{"compound": "wurtzite cadmium(II) selenide", "system": "+1% strain applied along the [1-100] axis", "method": "M05-2X", "calculated band gap [eV]": 3.81, "measured": "unstrained CdSe (hexagonal, P63mc): band gap = 1.7 eV"}
{"compound": "trigonal Ge2 S3 Te1", "space_group": "P3m1, #156", "method": "rVV10", "remark": "without LO-TO splitting", "highest optical phonon frequency at Γ [1/cm]": 357}
{"compound": "orthorhombic Ge2 Pb1 Si2", "space_group": "Imm2, #44", "method": "r2SCAN", "density of states within about 0.2 eV of the Fermi energy [states/eV per atom]": 0.039}
{"compound": "magnesium monoxide", "method": "LDA", "Poisson's ratio (Hill)": 0.187, "v_L (polycrystal) [km s⁻¹]": 9.784, "shear sound speed (polycrystalline) [km s⁻¹]": 6.069, "Debye temperature from elastic constants [K]": 957.5, "measured": "Poisson's ratio = 0.18 (rock salt, 293 K), longitudinal speed of sound = 9.708 km/s (rock salt, 298 K, Hill average of single-crystal elastic constants, ultrasonic pulse), transverse speed of sound = 6.014 km/s (rock salt, 300 K, Hill average of single-crystal constants, ultrasonic pulse), Debye temperature = 942 K (from elastic constants, from Voigt-Reuss-Hill speeds of measured elastic constants)"}
{"compound": "Zn2TiO4", "space_group": "Fd-3m", "method": "HSE06", "calculated band gap [eV]": 5.15, "measured": "optical gap = 3.44 eV (cubic inverse spinel, direct Tauc plot, phase assigned within multiphase powder, diffuse reflectance Tauc plot)"}
{"compound": "hexagonal Se2 Sn1 Ta1", "space_group": "P-6m2, #187", "method": "HSE06", "lowest zone-centre optic mode frequency (negative when imaginary) [1/cm]": 32.13}
{"compound": "cubic Cd7 Sn1", "space_group": "Fm-3m, #225", "system": "constrained to the Ag7Sn lattice", "method": "LDA", "density of states within about 0.2 eV of the Fermi energy [states/eV per atom]": 0.310}
{"compound": "tetragonal Al3 As4 In2 P1", "space_group": "I-4m2, #119", "method": "r2SCAN+D3(BJ)", "average volume per atom [Å3/atom]": 24.1}
{"compound": "orthorhombic tricopper germanide", "system": "+2% biaxial strain parallel to (010)", "method": "r2SCAN", "average volume per atom [Å3/atom]": 12.6}
{"compound": "tetragonal Si7 Sn1", "space_group": "I-42m, #121", "system": "at a pressure of 4 GPa", "method": "HSE06", "calculated lowest direct band-gap energy E_dir [eV]": 1.114}
{"compound": "tetragonal Ir2 Ta1 Zr5", "space_group": "P-4m2, #115", "method": "r2SCAN", "density of states within about 0.2 eV of the Fermi energy [states/eV per atom]": 1.068}
{"compound": "trigonal Al6 As5 Sb1", "space_group": "P3m1, #156", "system": "+3% biaxial strain parallel to (0001)", "method": "PBEsol", "remark": "without LO-TO splitting", "highest optical phonon frequency at Γ [1/cm]": 368}